First-principles data

hybrid DFT (HSE06) run on monoclinic Tl2Mo2TeO9 (P2_1/c) finished: calculated energy band gap = 3.15 eV
DFT (r2SCAN) run on tetragonal NaIrGe (P4/nmm) finished: formation energy = -0.42 eV atom⁻¹
DFT (r2SCAN) run on cubic PuRh3 (Pm-3m) finished: formation energy = -0.52 eV atom⁻¹ [experimental value: formation enthalpy = -198 kJ/mol (298 K, Knudsen effusion mass spectrometry)]
DFT (r2SCAN) run on tetragonal Ca4OF6 (P4_2/nmc) finished: G-modulus = 40 GPa, E = 105 GPa
DFT (r2SCAN) run on Ti2Ga5 (Cmcm) finished: bulk modulus B = 111 GPa
DFT (r2SCAN) run on V2FeB2 (P4/mbm), (110) surface finished: surface energy γ = 3.80 J/m^2
HSE06+D3 run on rhombohedral Li2TiBr6 (R-3) finished: formation energy = -1.47 eV atom⁻¹
DFT (r2SCAN) run on Ti2TaPt5 (P4/mmm) (remark: the magnetic order is undecided) finished: magnetic moment per atom = 0.00 μ_B/atom
DFT (r2SCAN) run on tetragonal Mn3Co4Ga (I4/mmm) finished: mean atomic volume = 11.4 Å³ per atom
r2SCAN+rVV10 run on orthorhombic Sr3CuAu2 (Cmcm) finished: density = 6.99 g/cc, decomposition energy (negative if stable) = 20 meV/atom, cohesive energy Ec = 3.46 eV atom⁻¹, N(EF) = 0.57 per eV per atom
DFT (r2SCAN) run on monoclinic Cu10Hg3Cd2Sn5S20 (C2), (20-1) facet finished: surface energy γ = 0.51 J/m^2
DFT-LDA run on monoclinic ZrNb5C4 (C2/m) finished: bulk modulus B = 246 GPa
an optimally tuned hybrid with spin-orbit coupling run on zinc telluride (ZnTe) finished: calculated energy band gap = 2.26 eV [experimental value: band gap = 2.39 eV (2 K)]
DFT (r2SCAN) run on cubic cadmium pyrovanadate (Cd2V2O7) (Fd-3m), (210) facet (remark: perhaps lowered by a distortion) finished: surface energy γ = 0.80 J/m^2
r2SCAN+rVV10 run on hexagonal VW7Se16 (P-6m2) finished: G-modulus = 36 GPa, E = 88 GPa
DFT (r2SCAN) run on BaFe2Al9 (P6/mmm) finished: transport spin polarization (negative if minority spins dominate) = 0.00 %, smallest principal plasma frequency = 2.44 eV, maximum plasma frequency over all directions = 2.46 eV, electron mean free path–resistivity product λρ_0 = 26.7 10⁻¹⁶ Ω m², ρλ along the best axis = 26.0 10⁻¹⁶ Ω m², resistivity × electron MFP, worst axis = 27.1 10⁻¹⁶ Ω m²
r2SCAN+rVV10 run on rock-salt LaS (Fm-3m) finished: density = 5.63 g/cc, cohesive energy Ec = 6.12 eV atom⁻¹, N(EF) = 0.574 per eV per atom [experimental value: density = 5.75 g/cm³ (cubic), cohesive energy = 281.16 kcal/mol]
DFT (r2SCAN) run on cubic GdHg2Sn (Fm-3m) finished: formation energy = -0.33 eV atom⁻¹
DFT (r2SCAN) run on tetragonal ScAu4 (I4/m) finished: density = 15.62 g/cc, decomposition energy (negative if stable) = -37 meV/atom, cohesive energy Ec = 4.13 eV atom⁻¹, N(EF) = 0.29 per eV per atom
DFT (r2SCAN) run on orthorhombic TlCu2O2 (Imma), (110) facet finished: surface energy γ = 0.58 J/m^2
DFT (r2SCAN) run on tetragonal ZnSiBi2 (I-42d) finished: density = 6.94 g/cc, decomposition energy (negative if stable) = 193 meV/atom, cohesive energy Ec = 2.48 eV atom⁻¹, N(EF) = 0.01 per eV per atom
DFT (r2SCAN) run on tetragonal Mn2B (I4/mcm), (112) surface finished: surface energy γ = 2.48 J/m^2
DFT (r2SCAN) run on orthorhombic Mg2SnGeN4 (Pmn2_1), (110) facet finished: surface energy γ = 1.70 J/m^2
hybrid DFT (HSE06) run on alpha-zinc metaphosphate finished: calculated minimum direct band gap = 7.07 eV, density = 3.55 g/cc, decomposition energy (negative if stable) = 10 meV/atom [experimental value: ZnP2O6 (amorphous): density = 2.88 g/cm³ (melt-quenched glass)]
r2SCAN+U run on monoclinic KFeTi3O8 (Cm) finished: magnetic moment per atom = 0.00 μ_B/atom
DFT (r2SCAN) run on orthorhombic magnesium sulphate (MgSO4) (Cmcm) finished: magnetic moment per atom = 0.00 μ_B/atom
DFT (r2SCAN) run on trigonal MgZn4Se5 (P3m1) finished: magnetic moment per atom = 0.00 μ_B/atom
the study of adsorption in HSE06 (starting from r2SCAN's structures) run on cubic YZr3N4 (Pm-3m), (100) facet finished: H adsorption energy (HSE06) = -0.554 eV
DFT (r2SCAN) run on tetragonal La4Pt2Bi (I-42d) finished: G-modulus = 15 GPa, E = 39 GPa
r2SCAN+rVV10 run on orthorhombic Sr2Sc2O5 (Ima2), (110) facet finished: surface energy γ = 1.49 J/m^2
hybrid DFT (HSE06) run on orthorhombic HfGeTe4 (Cmc2_1) finished: calculated minimum direct band gap = 0.87 eV
DFT (r2SCAN) run on cubic Zr16NiAs15 (Im-3m) finished: magnetic moment per atom = 0.00 μ_B/atom